HSE06 gives Ga2Te3 (P61) a calculated smallest direct gap of 1.445 eV. vdW-DF-cx predicts that trigonal In2B4PSb5 (P3m1, No. 156) has a density of states within about 0.4 eV of the Fermi level of 0.308 states/eV per atom. PET-OMat-S (machine-learned potential) predicts that monoclinic MnFeCo3Ni2Pd (C2/c, No. 15) has a shear modulus (Hill average) of 76.85 GPa, a Young's modulus (Hill average) of 200.3 GPa, a highest zone-centre vibration of the computed cell of 300.5 cm⁻¹, an energy relative to the P-1 order of -2.720 meV/atom, a Poisson's ratio (Hill average) of 0.303 and a longitudinal speed of sound in a polycrystal of 5.499 km/s. CHGNet 0.3.0 (machine-learned potential) predicts that rhombohedral perovskite lanthanum chromite ((10-10) plane strained biaxially by +3%) has a volume of 12.5 Å³ per atom. Experiment gives unstrained LaCrO3 (R-3c) a volume of 11.79 Å³/atom (diffraction). r²SCAN predicts that monoclinic In3B2As2Sb3 (Cm, No. 8) has a volume of 25.1 Å³ per atom. PBEsol gives rhombohedral Pb3HgSe2Te2 (R-3m, No. 166) (remark: doubtful: the gap is so narrow that the bands may be inverted) an electron effective mass of 0.15 electron masses. PBEsol gives tetragonal Pt12CoNi2 (I4/m, No. 87) a lattice constant a of 6.079 Å, a lattice constant c of 11.55 Å, a density of 19.59 g/cm³ and a mean distance to the nearest neighbour of 2.686 Å. PET-OMat-S (machine-learned potential) predicts that trigonal Pb2Hg2Se3Te (P3m1, No. 156) has a formation energy of -0.34 eV per atom.